{"compound": "stannite copper zinc germanium selenide", "space_group": "I-42m, No. 121", "method": "DFT-r2SCAN", "highest zone-centre vibration of the computed cell [cm⁻¹]": 276.6}
{"compound": "Pb₃Sn₂SeTe₄", "space_group": "R3m, No. 160", "method": "r2SCAN0", "theoretical band gap [eV]": 1.15}
{"compound": "rock-salt VC", "space_group": "Fm-3m", "method": "DFT (LDA)", "density of states within about 0.4 eV of the Fermi level [states/eV per atom]": 0.532, "highest zone-centre vibration of the computed cell [cm⁻¹]": 669.2}
{"compound": "MgScAgNi", "space_group": "F-43m, No. 216", "system": "in the MgScPdNi lattice", "method": "r2SCAN+rVV10", "density of states within about 0.2 eV of the Fermi level [states/eV per atom]": 0.592, "mean Fermi velocity [10⁵ m/s]": 5.800, "largest spin moment on one atom [μB]": 0.000}
{"compound": "Ti3C2Sn MAX phase", "space_group": "P63/mmc", "method": "rev-vdW-DF2", "density of states within about 0.4 eV of the Fermi level [states/eV per atom]": 0.343}
{"compound": "Ni₃CuAl₂", "space_group": "P3m1, No. 156", "method": "PET-OMat-S (machine-learned potential)", "volume [Å³ per atom]": 12.3}
{"compound": "ilmenite-type CuVO3", "space_group": "R-3", "method": "DFT-r2SCAN", "formation energy [eV per atom]": -1.92}
{"compound": "Ni3Co2Cu", "space_group": "P-3m1", "method": "DFT-r2SCAN", "remark": "without LO-TO splitting", "highest zone-center phonon frequency [cm⁻¹]": 276}
{"compound": "VCuPd₂", "space_group": "F222, No. 22", "method": "DFT-PBEsol", "volume [Å³ per atom]": 13.4}
{"compound": "LuScSe₂O₆F₂", "space_group": "Pm, No. 6", "method": "DFT-PBEsol", "volume [Å³ per atom]": 15.0}
{"compound": "FeCd₂Ag", "space_group": "P4/mmm, No. 123", "system": "+2% (001) biaxial strain", "method": "DFT-PBEsol", "net magnetic moment [μB per atom]": 0.62}
{"compound": "BaZnAl₃", "space_group": "I4mm, No. 107", "method": "r2SCAN+SOC", "formation energy [eV per atom]": -0.29}
{"compound": "CoCu₅", "space_group": "P4/mmm, No. 123", "system": "+2.25% uniaxial strain parallel to [001]", "method": "MEAM (force field)", "remark": "without LO-TO splitting", "highest zone-center phonon frequency [cm⁻¹]": 215}
{"compound": "La₃ZnSn₂", "space_group": "P4/mmm, No. 123", "method": "PET-MAD-S 1.6 (machine-learned potential)", "formation energy [eV per atom]": -0.63}
{"compound": "Ni5Pt3Al2", "space_group": "Pm", "method": "DFT-PBEsol", "density of states within about 0.4 eV of the Fermi level [states/eV per atom]": 1.175, "shear modulus (Hill average) [GPa]": 73.21, "Young's modulus (Hill average) [GPa]": 198.0, "highest zone-centre vibration of the computed cell [cm⁻¹]": 334.4, "energy of mixing from Ni4Al and Pt4Al in the I4/m structure [meV/atom]": -56.44, "Poisson's ratio (Hill average)": 0.352}
{"compound": "Cu₂ZnSnSe₂S₂", "space_group": "Cmm2, No. 35", "method": "DFT-PBEsol", "bulk modulus [GPa]": 73}
{"compound": "Sr₄Bi₂O", "space_group": "I4/mmm, No. 139", "method": "HSEsol", "volume [Å³ per atom]": 30.6}
{"compound": "Li₂BaTiO₄", "space_group": "I-42m, No. 121", "method": "PET-OMAD-S (machine-learned potential)", "volume [Å³ per atom]": 13.1}
{"compound": "rhombohedral cadmium metastannate", "system": "-0.75% uniaxial strain parallel to [11-20]", "method": "DFT (LDA)", "theoretical band gap [eV]": 0.98, "measured": "unstrained CdSnO3 (ilmenite, R-3): band gap 3.07 eV"}
{"compound": "Al₂TeSe₄", "space_group": "I4/m, No. 87", "method": "PBEsol+D3(BJ)", "bulk modulus [GPa]": 36}
{"compound": "SnO2", "space_group": "Pbca", "system": "+1% biaxial strain in the (001) plane", "method": "r2SCAN+rVV10", "energy relative to the unstrained cell [meV/atom]": 2.589, "mean in-plane stress, positive in tension [GPa]": 3.447}
{"compound": "TiWP₂", "space_group": "P-3m1, No. 164", "method": "DFT-PBEsol", "remark": "without LO-TO splitting", "highest zone-center phonon frequency [cm⁻¹]": 428}
{"compound": "Cr₈Al₃C", "space_group": "P422, No. 89", "method": "BEEF-vdW", "formation energy [eV per atom]": 0.29}
{"compound": "GaAl₂N₃", "space_group": "Immm, No. 71", "system": "+0.75% (010) biaxial strain", "method": "PBEsol+D3", "theoretical smallest direct gap [eV]": 2.645, "measured": "GaAl2N3 (alloy, P63mc): band gap 4.87 eV (film, optical transmittance and reflectance)"}
{"compound": "silica", "space_group": "P6₃22, No. 182", "system": "+2.4% uniaxial strain parallel to [0001]", "method": "B1WC", "theoretical smallest direct gap [eV]": 7.299, "energy relative to the unstrained cell [meV/atom]": 6.414, "uniaxial stress, positive in tension [GPa]": 5.409, "measured": "unstrained SiO2 (P42/mnm): optical gap 8.75 eV (single crystal, 290 K, optical absorption threshold)"}
{"compound": "SrPbBr4", "space_group": "P2/m", "method": "rVV10", "volume [Å³ per atom]": 35.9}
{"compound": "CsNaLiAs", "space_group": "R3m", "method": "DFT (LDA)", "formation energy [eV per atom]": -0.48}
{"compound": "Ga5Sb3Se3", "space_group": "Pmm2", "method": "PBE0", "theoretical band gap [eV]": 1.39}
{"compound": "Sn2OFBr", "space_group": "Cmme", "method": "DFT-PBEsol", "mean electron effective mass [electron masses]": 0.30}
{"compound": "AlBN₂", "space_group": "Pm, No. 6", "system": "+2% uniaxial strain parallel to [100]", "method": "rVV10", "lowest optical phonon at the zone centre (negative if imaginary) [cm⁻¹]": 277.2}
{"compound": "Sc3CoAl3Si2", "space_group": "P-62m", "method": "DFT-PBEsol", "resistivity at 300 K [μΩ cm]": 30.0}
{"compound": "InGaAlAs₃", "space_group": "P3m1, No. 156", "method": "DFT-r2SCAN", "remark": "without LO-TO splitting", "highest zone-center phonon frequency [cm⁻¹]": 365}